Simulation summary

compound; symmetry; case; theory; theoretical lowest direct band-gap energy E_dir [eV]; experiment
InGaAlN₃ (indium gallium aluminum nitride); Cm, #8; uniaxial strain ∥ [100]: +1.2%; GGA-PBE; 1.176; -
SbBr3; C2/m; -0.8% uniaxial strain along [100]; HSE06@PBE; 2.856; -
Mo₂SSe₂Te; P3m1, #156; +1.5% (0001) biaxial strain; r²SCAN; 1.368; -
B₆N₅P; R3, #146; -2.4% (0001) biaxial strain; HSE06@PBE; 4.788; -
Cd2SeS; P-4m2; -1% uniaxial strain along [100]; PBE0@PBE; 2.325; -
BaFBr; P4/nmm, #129; cell parameters taken from BaFCl; r²SCAN; 5.126; unstrained BaFBr (P4/nmm): band gap = 8.3 eV (excitation spectrum threshold)
Tl₂InGaSe₄ (thallium indium gallium selenide); I4̄2m, #121; uniaxial strain ∥ [001]: +1.5%; r²SCAN; 1.093; -
Hg₂SO₄ (mercurous sulphate); P2/c, #13; -; r2SCAN+rVV10; 3.076; -
HfTi₃O₈ (hafnium titanium oxide); P2, #3; +3% (001) biaxial strain; r2SCANh; 3.942; -
YScInN₃ (yttrium scandium indium nitride); P3m1, #156; -; LDA; 1.932; -
GaP (gallium monophosphide); R3̄m, #166; -; GGA-PBE; 1.139; GaP (F-43m): smallest direct gap = 2.78 eV (298 K, at zone centre)
ScBN₂; Pmn2₁, #31; cell parameters taken from InBN₂; GGA-PBEsol; 1.121; -
MgZn5O6; P-4m2; +1.5% uniaxial strain along [100]; PBE+D3; 0.935; -
cristobalite-like boron orthophosphate; -; -3% (001) biaxial strain; HSE06@PBE; 9.672; -
BC₂N; P222₁, #17; -1.6% (010) biaxial strain; GW (G0W0 from PBEsol); 3.544; -
YBi₂O₄Cl; P4/mmm, #123; -; PBE0@PBE; 3.441; -
tetragonal BaTiO3; P4mm; -; GW (G0W0 from PBE); 3.712; smallest direct gap = 3.13 eV (tetragonal, single crystal, 298 K, from k^2 extrapolation, optical absorption edge)
Sc₄InAl₂N₇ (scandium indium aluminum nitride); R3m, #160; uniaxial strain ∥ [11̄00]: +1.5%; GGA-PBE; 1.617; -
Cd₂HgF₆ (cadmium mercury fluoride); P3̄m1, #164; -; GLLB-SC; 4.482; -
Cs4Au6S5; P31m; at 1 GPa; HSE06@PBE; 3.138; -
Ge₃N₄ (trigermanium tetranitride); I4̄3d, #220; uniaxial strain ∥ [110]: +1.2%; HSE06@PBE; 3.256; -
SiGe3; P3m1; -; r²SCAN; 0.589; -
wurtzite ZnO; P63mc; at 4 GPa; revPBE; 0.926; ZnO (wurtzite, P63mc) at ambient pressure: band gap = 3.4 eV (300 K)
GaLuO₃ (gallium lutetium oxide); R3c, #161; -; GGA-PBEsol; 3.518; -